Q: What does r2SCAN+rVV10 give for SnGeS₂Se₂ in P2₁/m, No. 11?
A: The theoretical min. direct gap is 0.685 eV.

Q: What does DFT (PBEsol) give for MgHgZnS₃(0 1 0) in Imm2, No. 44 (4.0 Å thick)?
A: The theoretical min. direct gap is 1.978 eV.

Q: What does GW (G0W0 from PBEsol) give for Bi₂O₂Se(0 0 1) in C2/c, No. 15 (8.6 Å thick)?
A: The theoretical min. direct gap is 3.281 eV.

Q: What does DFT-LDA give for RbBS3 in P21/c?
A: The theoretical min. direct gap is 2.215 eV.

When bulk Ba2YTaO6 (Fm-3m) is measured, the band gap is 4.6 eV (powder, diffuse reflectance).
Q: What does r2SCAN+D3(BJ)-ATM give for the (100) surface of Ba2YTaO6 in I4/m (11.8 Å film)?
A: The theoretical min. direct gap is 3.908 eV.

Q: What does DFT (PBEsol) give for Sr₂Ag₂ZrS₅(0 1 0) in C2/m, No. 12 (3.9 Å thick)?
A: The theoretical min. direct gap is 2.791 eV.

When bulk ZnS (β, F-43m) is measured, the band gap is 3.6 eV (0 K).
Q: What does r2SCAN meta-GGA give for the (11-20) surface of 15R-ZnS in R3m (7.6 Å film)?
A: The theoretical min. direct gap is 3.153 eV.

Task: estimate the DFT (PBEsol) result for In₄GaP₂As₃ in C2, No. 5 (remark: doubtful: the gap is so narrow that the bands may be crossed or inverted).
Answer: theoretical min. direct gap 0.116 eV

Q: What does HSE06 hybrid DFT give for Cs₂Y₂S₃Te(112̄0) in P3m1, No. 156 (10.3 Å thick)?
A: The theoretical min. direct gap is 2.396 eV.

Task: estimate the HSE06 hybrid DFT result for the (100) surface of In3N2P in Imm2 (5.6 Å film).
Answer: theoretical min. direct gap 1.642 eV

Q: What does HSE12 give for ScSeS(1 0 0) in P1̄, No. 2 (3.7 Å thick)?
A: The theoretical min. direct gap is 1.835 eV.

Q: What does evGW0@r2SCAN give for Hf₂S₃Se in Pm, No. 6?
A: The theoretical min. direct gap is 2.005 eV.

Q: What does optB86b-vdW give for Ca₂PtO₄(1 0 0) in Pbam, No. 55 (14.3 Å thick)?
A: The theoretical min. direct gap is 0.410 eV.

Task: estimate the HISS result for Cd₃ZnS₃Se(0 1 0) in Cm, No. 8 (8.1 Å thick).
Answer: theoretical min. direct gap 3.295 eV

Task: estimate the HSE06+D3 result for ReSTe in P-1.
Answer: theoretical min. direct gap 1.461 eV

Q: What does HISS give for CdHg₂Zn₂Se₅(0 1 0) in Imm2, No. 44 (6.3 Å thick)?
A: The theoretical min. direct gap is 2.034 eV.

Task: estimate the HSE06 hybrid DFT result for RbCaCO₃F in P6̄m2, No. 187.
Answer: theoretical min. direct gap 6.080 eV

Task: estimate the HISS result for CaAl₂Se₄(1 0 0) in I422, No. 97 (14.9 Å thick).
Answer: theoretical min. direct gap 4.134 eV

Task: estimate the MS-PBEl result for a sheet of W2SnS5Te in Cm (1 layer).
Answer: theoretical min. direct gap 0.635 eV

Task: estimate the HSEsol result for Cu₂CdSiS₂Te₂(1 1 0) in Fmm2, No. 42 (8.6 Å thick).
Answer: theoretical min. direct gap 1.246 eV

Q: What does HSE06 hybrid DFT give for In₅AsSb₄(0 1 0) in Cm, No. 8 (4.6 Å thick)?
A: The theoretical min. direct gap is 1.952 eV.

Q: What does HSE06 hybrid DFT give for In₃Al₂P₄As(1 0 0) in C2, No. 5 (13.6 Å thick)?
A: The theoretical min. direct gap is 1.260 eV.

Task: estimate the r2SCAN meta-GGA result for ScAgTe₂O₈(0 1 0) in Cmmm, No. 65 (3.6 Å thick).
Answer: theoretical min. direct gap 0.296 eV

Task: estimate the r2SCAN meta-GGA result for Rb₂MgHF₃ in Immm, No. 71.
Answer: theoretical min. direct gap 5.932 eV